Computed values

| formula | space group | system | method | remark | result | lab value |
|---|---|---|---|---|---|---|
| ordered In0.5Al0.5P0.75As0.25 | P1, no. 1 | neutral phosphorus-on-aluminum antisite (next to 2 As and 2 P), (001) biaxial strain ε = +0.5% (indexed on the ordered crystal's axes), 32 atoms per cell, elemental reference states | DFT (PBEsol) | - | E_form 2.75 eV | - |
| TiSnS4(110) slab | Imma, no. 74 | 10.0 Å thick | PET-OMAD-S (machine-learned potential) | - | specific surface energy 0.36 J m-2 | - |
| ordered Hf0.5Zr0.5O2 | I41/a, no. 88 | - | HSE03 | - | calculated lowest direct bandgap 5.712 eV | - |
| sphalerite zinc telluride(110) slab | - | 4.4 Å thick | HSE06@PBE | - | calculated lowest direct bandgap 3.183 eV | bulk ZnTe (F-43m): band gap = 2.39 eV (2 K) |
| ordered Bi2Te0.5S2.5 | - | 2D sheet | DFT (PBEsol) | - | calculated energy band gap 0.99 eV | - |
| Sn2S3Se | Pmc21 | - | PBE+D3 | - | calculated energy band gap 0.72 eV | - |
| Mg2Cd2HgSSe4 | Pm | - | DFT (PBEsol) | - | electron effective mass 0.08 m_e | - |
| YSc2InN4 | R3m | neutral Y vacancy, 32-atom cell | PBE0+D3(BJ) | doubtful: the moment doesn't fit the electron count, so bands are partly filled on this k-mesh | calculated max. energy gap near EF 1.462 eV; calculated highest occupied to lowest unoccupied eigenvalue gap 0.000 eV; net spin magnetisation per cell 1.75 μ_B; maximum local spin moment 0.415 μ_B | - |
| ordered In0.5Al0.5P0.5Sb0.5(11-20) slab | R3m, no. 160 | 4.3 Å thick | DFT (r2SCAN) | - | calculated energy band gap 1.95 eV | - |
| Pb3SeTe2 | P-3m1, no. 164 | - | DFT (PBE) | - | volume 33.6 Å3/atom | - |
| Si5C3Ge2 | Cm, no. 8 | substitutional bismuth impurity at the silicon site (site 5 of 5), substitution level 1/15 | DFT (r2SCAN) | - | unit-cell parameter a 12.19 Å; length of lattice vector b 3.150 Å; lattice constant c 8.760 Å; mean dopant–nearest-neighbour distance 2.385 Å; relative change in volume per atom 2.519 % | - |
| HgTe | P3221 | (10-10) surface, 15.1 Å film | PBE+D3(BJ) | - | E_vac − E_CBM 4.15 eV | HgTe (F-43m): electron affinity = 5.5 eV |
| hexagonal nickel selenide(10-10) slab | - | 9.5 Å thick | DFT (PBEsol) | - | work function φ 5.08 eV | - |
| Ga5Al2As7 | Cm, no. 8 | neutral vacancy on the arsenic sublattice (site 2 of 7), 42-atom host supercell, chemical potentials taken from the elemental phases | DFT (r2SCAN) | doubtful: it includes the strain energy of another functional's geometry | E_form 3.71 eV | - |
| LiBiSeTe | Pmn21 | (100) surface, 4.5 Å film | HSE06@PBE | - | ionisation energy 5.20 eV | - |
| Heusler Co2MnGa | Fm-3m | (110) surface, 4.0 Å film | DFT (PBEsol) | - | specific surface energy 2.43 J m-2 | - |
| GaAl2AsSb2 | P3m1, no. 156 | - | PET-OMat-S (machine-learned potential) | without LO-TO splitting | highest Γ-point phonon frequency 343 cm-1 | - |
| GdRuPdSi2(100) slab | I-4m2, no. 119 | 8.2 Å thick | DFT (PBE) | - | specific surface energy 1.74 J m-2 | - |
| Sc2In2AlN5 | C2/m | neutral In vacancy, 30-atom cell, from the pure elements | DFT (r2SCAN) | - | E_form 4.80 eV | - |
| CoNiSi4 | P4/nmm, no. 129 | - | DFT (PBEsol) | - | volume 12.7 Å3/atom | - |
| K4BePAs | R3m | (11-20) surface, 14.2 Å film | DFT (PBE) | - | E_vac − E_CBM 2.30 eV | - |
| ordered Hf0.5Zr0.25Ti0.25N | Pmmm, no. 47 | - | MACE-MPA-0 (machine-learned potential) | - | E_f -1.77 eV atom⁻¹ | - |
| ordered GaTe0.5Se0.5 | P3m1, no. 156 | - | PBE+D3(BJ) | - | lowest Γ-point phonon frequency excluding acoustic modes (imaginary reported as negative) 20.22 cm-1 | - |
| PbGeSi4 | P3m1, no. 156 | neutral vacancy on the silicon sublattice (site 1 of 4), supercell of 24 atoms | DFT (r2SCAN) | - | average outward displacement of the defect's nearest neighbors -0.220 Å; largest displacement magnitude among host-lattice atoms 0.362 Å | - |